Calculated properties

With PBE, we obtain for intermetallic Rh2Cu3Al3 in P-6m2 a formation energy of -0.36 eV per atom.
Calculations on a 2D slab of BiNbSe4 (bismuth niobium selenide) (ε_yy = +1.5%, other strain components zero, y in-plane and ⊥ shortest lattice vector) with PBEsol yield a work function of 5.55 eV.
With PBE, we obtain for ordered BaZr0.5Ti0.5O3 in P4/mmm ((001) plane strained biaxially by -4.5%) a volume of 13.4 Å³ per atom.
With PBEsol, we obtain for intermetallic Cu3Ni in Pm-3m a volume of 11.1 Å³ per atom.
With PBEsol, we obtain for PbSn4Se5 (lead tin selenide) in I4/mmm a formation energy of -0.47 eV per atom.
With PBEsol, we obtain for ordered Cd0.5Zn0.5Se in P3m1 a shear modulus (Hill average) of 19.77 GPa, a Young's modulus (Hill average) of 53.09 GPa and an energy relative to the P-4m2 structure of 14.36 meV/atom.
With PET-MAD-S 1.6 (machine-learned potential), we obtain for RbY2CuS4 in Cmcm a volume of 23.5 Å³ per atom.
With PBE, we obtain for ordered PbZr0.5Hf0.5O3 in R3m (-0.8% axial strain in the [0001] direction) (remark: doubtful) a hole mass (harmonic mean over directions) of 0.902 m_e.
With PBEsol, we obtain for HfVTiO6 in P3m1 a calculated band gap of 0.00 eV.
With LDA, we obtain for a 2D slab of CdSn3O4 (cadmium tin oxide) (uniaxial strain of -1% in the sheet plane, transverse to the shortest primitive vector) (remark: doubtful) an electron affinity of 2.60 eV.
With revPBE+D3(BJ), we obtain for cinnabar (HgS) in P3221 (-1% biaxial strain in the (0001) plane) a lowest optical phonon at the zone centre (negative if imaginary) of 34.97 cm⁻¹.
Calculations on AuBa2S4Sb in Pmmm (pressurized to 0.5 GPa) with PBEsol yield a lattice constant a of 4.154 Å, a lattice constant b of 5.403 Å, a lattice constant c of 9.742 Å, a density of 5.480 g/cm³, a mean distance to the nearest neighbour of 2.734 Å and a shortest distance from Ba to its first shell of neighbours of 2.860 Å.
Calculations on cubic zirconium oxide (pressurized to 3 GPa) with PBE yield a volume of 10.9 Å³ per atom. In the lab, ZrO2 (Fm-3m) at ambient pressure shows a volume of 11.34 Å³/atom (diffraction).
With optB88-vdW, we obtain for mercury(I) bromide (HgBr) in I4/mmm (+1.6% axial strain in the [100] direction) a calculated smallest direct gap of 2.493 eV.
Calculations on half-Heusler MnNiSb with SevenNet-l3i5 (machine-learned potential) yield a lowest optical phonon at the zone centre (negative if imaginary) of 161.0 cm⁻¹.
Calculations on LaLu5Al2O12 (lanthanum lutetium aluminum oxide) in Cm with r2SCAN yield a density of 8.117 g/cm³, a mean distance to the nearest neighbour of 1.977 Å, a lattice constant a of 11.08 Å, a lattice constant b of 8.696 Å, a lattice constant c of 5.348 Å and a β of the conventional cell of 90.47 °.
Calculations on intermetallic AgAu2 in Immm ((001) plane strained biaxially by -4.5%) with PET-OMat-S (machine-learned potential) yield an energy relative to the unstrained cell of 26.09 meV/atom and a mean in-plane stress, positive in tension of -4.864 GPa.
Calculations on Nb3W2Mo in P3m1 (-1.6% uniaxial strain along [11-20]) with revPBE yield a density of states within about 0.2 eV of the Fermi level of 0.642 states/eV per atom.
With MS2, we obtain for MoCoSi (molybdenum cobalt silicide) in F-43m (same cell size and shape as HfCoSi) a density of states within about 0.2 eV of the Fermi level of 1.027 states/eV per atom, a mean Fermi velocity of 1.910 10⁵ m/s and a largest spin moment on one atom of 0.550 μB.
With PBE, we obtain for intermetallic Ca3Hg2 in P4/mbm a volume of 30.9 Å³ per atom.
With PBE, we obtain for Zn5Ge in R32 (+0.75% biaxial strain in the (0001) plane) a strain normal to the (0001) plane of -1.015 %.
Calculations on As2In3N in Imm2 ((001) plane strained biaxially by +1%) with PBEsol yield an energy relative to the unstrained cell of 1.026 meV/atom and a mean in-plane stress, positive in tension of 0.777 GPa.
With PBEsol, we obtain for C7Si6Sn in R3m (-0.75% axial strain in the [0001] direction) a hole mass (harmonic mean over directions) of 0.619 m_e, an energy relative to the unstrained cell of 0.990 meV/atom and a uniaxial stress, positive in tension of -3.736 GPa.
With PW91, we obtain for Ga6N5P in Cm (remark: doubtful: it includes the strain energy of another functional's geometry) a formation energy of -0.46 eV per atom.
With PBEsol, we obtain for intermetallic Li2Ga in Cmcm ((010) plane strained biaxially by +0.5%) a volume of 15.4 Å³ per atom. Experiment gives unstrained Li2Ga (Cmcm) a volume of 15.83 Å³/atom (diffraction).
Calculations on chalcopyrite cadmium silicon phosphide with PBEsol yield a calculated band gap of 1.24 eV. Measurements on it find a band gap of 2.2 eV (chalcopyrite, 298 K).
With PBE0@PBE, we obtain for In2AlAs3 in Imm2 a calculated smallest direct gap of 1.583 eV.
Calculations on delafossite AgN2Ta in R-3m with TPSS yield a mean electron effective mass of 0.34 electron masses.
With PET-OMat-S (machine-learned potential), we obtain for intermetallic Cr2VWMn4 in R-3m a shear modulus (Hill average) of 101.5 GPa, a Young's modulus (Hill average) of 263.8 GPa, an elastic constant C11 of 353.4 GPa, an elastic constant C12 of 154.5 GPa, an elastic constant C13 of 150.4 GPa and an elastic constant C33 of 356.8 GPa.
Calculations on MnNi3F8 in P2/m (-2.4% biaxial strain in the (001) plane, other dimensions held) with PET-OMat-S (machine-learned potential) yield an energy relative to the unstrained cell of 9.878 meV/atom and a mean in-plane stress, positive in tension of -5.366 GPa.
With r2SCAN, we obtain for Hf3Ti2N5 in C2/m (+1.5% biaxial strain in the (100) plane, other dimensions held) a density of states within about 0.2 eV of the Fermi level of 0.393 states/eV per atom.
Calculations on InAlN2 in P3m1 (+2% biaxial strain in the (11-20) plane) with PET-OMat-S (machine-learned potential) yield an energy relative to the unstrained cell of 10.03 meV/atom and a mean in-plane stress, positive in tension of 5.973 GPa.